## monoclinic Cs2SrZn2S4 (space group C2/m)
vdW-DF2 results
formation enthalpy: -1.61 eV atom⁻¹

## hexagonal V2MoS6 (space group P-6m2)
r2SCAN+rVV10 results
density ρ: 3.936 g/cc
mean distance to the closest neighbouring atom: 2.372 Å
unit-cell edge length a: 3.174 Å
unit-cell parameter c: 18.87 Å
average distance from the S site to its 3 nearest neighbors: 2.372 Å

## rhombohedral Ga2S2Te (space group R-3m)
rev-vdW-DF2 results
wavenumber of the lowest-lying optical phonon at the Brillouin zone centre (negative if imaginary): 34.18 cm⁻¹

## D019 Fe3Ga, -1.5% biaxial strain in the (0001) plane
GGA-PBEsol results
magnetic moment per atom: 1.56 μB/atom

## tetragonal Fe5Co4Pt (space group P4/mmm), +3.6% uniaxial strain along [001]
GGA-PBEsol results
volume: 11.5 Å³ per atom

## orthorhombic AuPd3 (space group Cmmm), at 6 GPa
r²SCAN results
longest Au–X distance (X = first-shell neighbor): 2.775 Å
ΔV/V0: -3.080 %

## tetragonal Ba4PbBr10 (space group I4/m)
GGA-PBEsol results
volume: 35.9 Å³ per atom

## AuCuO (space group P21/m)
r²SCAN results
harmonic average of the effective mass of holes over crystal directions: 0.406 m0

## triclinic C4N5S3 (space group P-1), -1% uniaxial strain along [010]
LDA results
density of states within about 0.4 eV of the Fermi energy: 0.188 states/eV per atom

## CuAuLi8 (space group I41/a)
HSE12s results
density of states within about 0.4 eV of the Fermi energy: 0.335 states/eV per atom

## tetragonal CoPtRu2Al4 (space group P4mm)
GGA-PBEsol results
formation enthalpy: -0.74 eV atom⁻¹

## orthorhombic MgCdZnHgSe4 (space group Pmm2)
r²SCAN results
formation enthalpy: -0.82 eV atom⁻¹

## orthorhombic SnGe3S4 (space group Pmmm)
MS2 results
remark: doubtful: it includes the strain energy of another functional's geometry
formation enthalpy: -0.19 eV atom⁻¹

## LiNbIrTl (space group F-43m), on the lattice of LiNbIrAl
LDA (VWN) results
CBM effective mass: 0.34 m0

## Ge2Te3 (space group P1)
WC results
remark: doubtful: the gap is so narrow that the bands may be crossed or inverted
calculated smallest direct gap: 0.413 eV

## orthorhombic Cd3MgS3Te (space group Amm2)
HSE results
remark: doubtful: it includes the strain energy of another functional's geometry
formation enthalpy: -0.69 eV atom⁻¹

## tetragonal Ag3Cu4 (space group I4/mmm), -1% biaxial strain in the (001) plane
EAM (force field) results
remark: doubtful: it relaxed to a cell whose proportions differ from the given one's by over 8%
volume: 14.0 Å³ per atom

## orthorhombic Hg3ZnS4 (space group Amm2)
PET-OMAD-S (machine-learned potential) results
Voigt–Reuss–Hill shear modulus: 18.11 GPa
E_Hill: 49.47 GPa
Poisson's ratio νH in the Hill approximation: 0.366
polycrystalline P-wave velocity: 3.506 km s⁻¹
aggregate shear-wave velocity VS: 1.611 km s⁻¹
Debye temperature from elastic constants: 188.2 K

## tetragonal Cu3NbS4 (space group I-42m), on the lattice of Cu3NbSe4
GGA-PBEsol results
Voigt–Reuss–Hill shear modulus: 22.16 GPa
E_Hill: 55.29 GPa
C11: 60.83 GPa
C12: 24.21 GPa
C13: 24.44 GPa

## CdS (space group P3m1)
GW (G0W0@r2SCAN) results
calculated smallest direct gap: 2.153 eV
observed: CdS (P63mc): band gap = 2.4 eV (bulk)

## nitronium nitrate (N2O5), at 1 GPa
r2SCAN+D3(BJ) results
CBM effective mass: 7.87 m0

## W3TiC2Ge2 (space group P3m1)
r²SCAN results
volume: 13.3 Å³ per atom

## tetragonal CHN (space group I4mm), at 1 GPa
LDA results
wavenumber of the lowest-lying optical phonon at the Brillouin zone centre (negative if imaginary): 291.0 cm⁻¹

## L12 FePd3, -1.6% uniaxial strain along [110]
PET-OMat-S (machine-learned potential) results
strain-induced change in total energy: 2.245 meV atom⁻¹
σ_uniaxial (tensile > 0): -3.145 GPa

## tetragonal CoNiP (space group P4/nmm)
WC results
remark: doubtful: the average over energy may be far from the value at the Fermi level itself, and can even change the other way
density of states within about 0.2 eV of the Fermi energy: 0.225 states/eV per atom

## tetragonal Fe2C (space group I4/mcm)
PBEsol+DMFT results
largest long-lived d-shell local moment in the paramagnetic state: 0.796 μB
maximum equal-time d-shell moment: 1.918 μB
quasiparticle mass enhancement: 2.126

## orthorhombic C2N2Se (space group Cmce), at 4 GPa
HISS results
calculated electronic band gap: 4.83 eV

## PdCrSe4 (space group P2/m), no spin
HSE results
calculated electronic band gap: 0.00 eV

## tetragonal CsNaBr2 (space group P4/nmm), -0.75% biaxial strain in the (001) plane
HSE results
calculated smallest direct gap: 5.218 eV
harmonic average of the effective mass of holes over crystal directions: 1.227 m0
strain-induced change in total energy: 0.550 meV atom⁻¹
average in-plane stress (tensile positive): -0.239 GPa

## Cs4CdBi2Cl12 (space group R-3m)
B3LYP results
calculated smallest direct gap: 4.275 eV
observed: optical gap = 3.33 eV (powder, diffuse reflectance)

## orthorhombic O (space group Cmme)
r2SCAN+D3(BJ) results
calculated electronic band gap: 1.06 eV

## monoclinic In8N2AsP3Sb2 (space group C2)
SevenNet-0 (machine-learned potential) results
volume: 26.1 Å³ per atom